Simulation summary

We ran rMS-RPBEl on monoclinic MgCd3HgTe5 (010) in Cm (4.6 Å slab) (remark: doubtful: it includes the strain energy of another functional's geometry) and found that its surface energy is 0.1 J/m2.
When a neutral Rh-on-Al antisite defect (Rh_{Al}) (8-fold site) in tetragonal Rh5CuAl4 in P4/mmm (40-atom host supercell) is calculated with r2SCAN+SOC, the density of states within about 0.4 eV of the Fermi level is 0.482 states/eV per atom.
We ran SevenNet-l3i5 (machine-learned potential) on Pd on the Rh site (Pd_{Rh}) in tetragonal HfRhNi2 in P4/mmm (1 of 8 replaced) and found that its substitution energy is 0.1 eV.
When the (10-10) surface of Mg6RhBi2 in P-62m (21.1 Å film) is calculated with PBEsol, the work function is 3.7 eV.
We ran PBEsol on a neutral Al vacancy (site 2 of 2) in ScAl5N6 in P31m (36-atom cell) and found that its net spin moment of the cell is 3 μB and its largest spin moment on one atom is 0.510 μB.
We ran r²SCAN on As on the Cu site (As_{Cu}) in stannite-type Cu2HgSiTe4 (1 of 8 replaced) and found that its theoretical gap between filled and empty levels is 0.000 eV.
When the (110) surface of V2MoMn in F-43m (10.4 Å film) is calculated with PBEsol, the density of states within about 0.2 eV of the Fermi level is 0.997 states/eV per atom.
We ran SevenNet-0 (machine-learned potential) on tetragonal CoPt5Ni4 (110) in P4/mmm (7.6 Å slab) and found that its surface energy is 2.0 J/m2.
When Ti on the Zr site (Ti_{Zr}) in Heusler ZrNi2In in Fm-3m (1 of 8 replaced) is calculated with mBEEF, the density of states within about 0.4 eV of the Fermi level is 0.703 states/eV per atom.
We ran HSE06 on a neutral Rh vacancy in Rh2PdSb in I4/mmm (32-atom cell) and found that its density of states within about 0.4 eV of the Fermi level is 0.575 states/eV per atom.
We ran HSE06 on a neutral missing Sc atom (v_{Sc}) (next to 2 S and 4 Se) in tetragonal ordered ScSe0.8S0.2 in I4/m (30-atom host supercell) (remark: doubtful: the average over energy may be far from the value at the Fermi level itself, and can even change the other way) and found that its density of states within about 0.4 eV of the Fermi level is 0.375 states/eV per atom.
When orthorhombic Cu2SiS3 (010) in Imm2 (10.8 Å slab) is calculated with PET-OMat-S+D3(BJ) (machine-learned potential), the surface energy is 0.6 J/m2.
We ran N12 on Au on the Fe site (Au_{Fe}) (next to 8 Fe) in D03 Fe3Ge (1 of 24 replaced) and found that its density of states within about 0.4 eV of the Fermi level is 0.914 states/eV per atom, its spin polarisation near the Fermi level is -7.43 %, its net spin moment of the cell is 38 μB and its largest spin moment on one atom is 2.458 μB.
We ran PBEsol+DMFT on Co on the Ni site (Co_{Ni}) in orthorhombic Ru3NiAl4 in Pmmm (doped with 25% cobalt) and found that its largest lasting moment of a d shell in the paramagnet is 0.339 μB and its largest instantaneous moment of a d shell is 1.376 μB.
Experiment gives bulk Fe (Im-3m) a band gap of 0 eV (a metal, no gap). We ran HSE06 on cubic Fe (111) in Fm-3m (5.9 Å slab) and found that its theoretical band gap is 0.0 eV.
When Sb on the Sn site (Sb_{Sn}) (next to 2 Ge and 2 Sn) in orthorhombic ordered Sn0.375Si0.125Ge0.5 in Pmm2 (1 of 12 replaced) is calculated with HSE06, the density of states within about 0.4 eV of the Fermi level is 0.167 states/eV per atom.
As measured, CeNbO4 (C2/c) has a volume of 13.54 Å³/atom (100 K, diffraction). We ran SevenNet-l3i5 (machine-learned potential) on CeNbO4 in C2/c and found that its volume is 14 Å³/atom.
When tetragonal Nb2Rh2In in I4/mmm is calculated with HSE06 (remark: doubtful: it relaxed to a cell whose proportions differ from the given one's by over 8%), the theoretical band gap is 0.0 eV.
Experimentally, V3Se4 (C2/m) has a volume of 18.24 Å³/atom (diffraction). We ran PBEsol on V3Se4 in C2/m and found that its volume is 17 Å³/atom.
When a neutral Nb-on-Au antisite defect (Nb_{Au}) in cubic NbCo4Au in F-43m (24-atom host supercell) is calculated with PBEsol, the density of states within about 0.4 eV of the Fermi level is 1.382 states/eV per atom, the spin polarisation near the Fermi level is -34.38 %, the net spin moment of the cell is 8.011 μB and the largest spin moment on one atom is 0.619 μB.
When the (010) surface of CuCdGaS3 in Cm (7.7 Å film) is calculated with HSE12s, the theoretical smallest direct gap is 2.628 eV.
We ran HSE06+D3(BJ) on a nanosheet of monoclinic Sb6S2Se2Te5 in C2/m (2 monolayers) (remark: doubtful: this k-mesh is coarse for a metal) and found that its electron affinity is 4.4 eV.
We ran HSE06 on monoclinic CoCu2Al8 (001) in C2/m (14.9 Å slab) (remark: doubtful: it includes the strain energy of another functional's geometry) and found that its surface energy is 1.1 J/m2.
When MgZr2In in I4/mmm is calculated with PET-OMat-S (machine-learned potential), the elastic constant C44 is 70.29 GPa, the Poisson's ratio (Hill average) is 0.316, the longitudinal speed of sound in a polycrystal is 4.398 km/s, the transverse speed of sound in a polycrystal is 2.279 km/s and the elastic Debye temperature is 271.5 K.
We ran MACE-MPA-0 (machine-learned potential) on a neutral Zn vacancy in Ca2ZnNSb in P4/mmm (30-atom cell, from the pure elements) and found that its defect formation energy is 1.0 eV.
When Ru on the Co site (Ru_{Co}) (13-fold site) in tetragonal Fe4Co2PdNi in P4mm (doped with 12.5% ruthenium) is calculated with PBEsol, the density of states within about 0.4 eV of the Fermi level is 1.026 states/eV per atom, the spin polarisation near the Fermi level is -50.41 %, the net spin moment of the cell is 59.55 μB and the largest spin moment on one atom is 2.814 μB.
When Co substituting for Ni in Pt7Ni in Fm-3m (1 in 4) is calculated with HSE06 (remark: doubtful: the cells may be in different spin or electronic states, so their differences needn't come from the stated change), the substitution energy is -2.5 eV.
We ran v2-sregTM on W on the Cr site (W_{Cr}) in tetragonal CrPt2Ni in P4/mmm (doped with 12.5% tungsten) and found that its density of states within about 0.4 eV of the Fermi level is 1.020 states/eV per atom, its spin polarisation near the Fermi level is 37.61 %, its net spin moment of the cell is 23.14 μB and its largest spin moment on one atom is 2.882 μB.
We ran r²SCAN on Sc substituting for Hf in HfAsP in P4/nmm (1 in 8) (remark: doubtful) and found that its substitution energy is -0.1 eV.
When a film, in (001) orientation, of AuSn4 (t ≈ 10 Å, outermost Sn atoms replaced with Ag) is calculated with PBEsol, the density of states within about 0.2 eV of the Fermi level is 0.470 states/eV per atom.
When the (100) surface of NpAsTe in P4/nmm (8.1 Å film) is calculated with r²SCAN (remark: doubtful: the cell isn't fully relaxed), the surface energy is 0.6 J/m2.
When La2PbSnO6 in R3 is calculated with HSE06, the mean electron mass is 1.32 m_e.